Simulation summary

According to r²SCAN+U, AlRhNpO6 (space group P4_2nm) has a volume per atom of 11.1 Å³/atom.

According to DFT (r2SCAN), Rb3PuO4 (space group P2/c) has a volume per atom of 19.9 Å³/atom.

At the DFT (r2SCAN) level, ScFePt6 (space group P4/mmm) shows a volume per atom of 15.2 Å³/atom.

According to r²SCAN+U, K2CoF5 (space group Pmmm) has a volume per atom of 16.8 Å³/atom.

At the DFT (r2SCAN) level, BaPd5In2 (space group Immm) shows a volume per atom of 20.7 Å³/atom.

At the r²SCAN+U level, Cs3Mo4O4(PO4)3 (space group P1) shows a volume per atom of 19.7 Å³/atom.

According to DFT (r2SCAN), Y2Ru2Zn (space group Immm) has a volume per atom of 19.9 Å³/atom.

According to DFT (r2SCAN), HfNiRhPd (space group Pmmm) has a volume per atom of 14.6 Å³/atom.

According to r²SCAN+U, Ra2PuO2(PO4)2 (space group C2/m) has a volume per atom of 16.5 Å³/atom.

According to DFT (r2SCAN), Y3Ni2 (space group R-3) has a volume per atom of 22.5 Å³/atom. When Y3Ni2 (P41212) is measured, the volume is 23.09 Å³/atom (diffraction).

At the r²SCAN+rVV10 level, KLiYCl5 (space group C2/c) shows a volume per atom of 27.9 Å³/atom.

According to r²SCAN+rVV10, C23H15BrO (space group P2_1) has a volume per atom of 9.8 Å³/atom.

At the r²SCAN+rVV10 level, C14H8ClCrHgNO3 (space group P2_1) shows a volume per atom of 11.7 Å³/atom.

According to r²SCAN+rVV10, AgMgBr3 (space group P-31m) has a volume per atom of 26.4 Å³/atom.

At the r²SCAN+U level, SrCuPuO5 (space group C2/c) shows a volume per atom of 15.0 Å³/atom.

At the DFT (r2SCAN) level, MgCrTiS4 (space group Imma) shows a volume per atom of 19.5 Å³/atom.

According to DFT (r2SCAN), Ag5InSn2 (space group I4/mmm) has a volume per atom of 19.9 Å³/atom.

According to r²SCAN+rVV10, C8H8FNO (space group Cc) has a volume per atom of 9.4 Å³/atom. Measurements on it find a volume of 10.22 Å³/atom (294 K, diffraction).

At the DFT (r2SCAN) level, V8Cr2Mn (space group C2/m) shows a volume per atom of 12.6 Å³/atom.

At the r²SCAN+rVV10 level, Hg2CdGeF6 (space group C2/m) shows a volume per atom of 16.6 Å³/atom.

According to DFT (r2SCAN), YRhBC (space group P4/nmm) has a volume per atom of 13.2 Å³/atom.

At the r²SCAN+U+rVV10 level, Ti(HPO3)2 (space group P-3) shows a volume per atom of 11.4 Å³/atom.

At the r²SCAN+rVV10 level, CsTlZn2Cl8 (space group R-3) shows a volume per atom of 26.6 Å³/atom.

At the DFT (r2SCAN) level, BaZn2GeSi (space group I4mm) shows a volume per atom of 21.0 Å³/atom.

According to DFT (r2SCAN), Eu2Pb (space group Pnma) has a volume per atom of 34.1 Å³/atom. In the lab, Eu2Pb (Pnma) shows a volume of 35.52 Å³/atom (diffraction).

According to DFT (r2SCAN), ZrV2P (space group Cmcm) has a volume per atom of 15.2 Å³/atom.

At the DFT (r2SCAN) level, LiInSi2O6 clinopyroxene shows a volume per atom of 11.3 Å³/atom. When it is measured, the volume is 11.19 Å³/atom (diffraction).

According to r²SCAN+U+rVV10, Rb3MoBr6 (space group P2_1/c) has a volume per atom of 35.7 Å³/atom.

At the r²SCAN+rVV10 level, YBr (space group R-3m) shows a volume per atom of 30.3 Å³/atom.

According to r²SCAN+rVV10, Ag3(AsF6)F2 (space group C222) has a volume per atom of 15.7 Å³/atom.

At the DFT (r2SCAN) level, Ti4HgCdN2 (space group P-6m2) shows a volume per atom of 14.2 Å³/atom.

At the DFT (r2SCAN) level, BaCaFeN2 (space group C2/m) shows a volume per atom of 19.7 Å³/atom.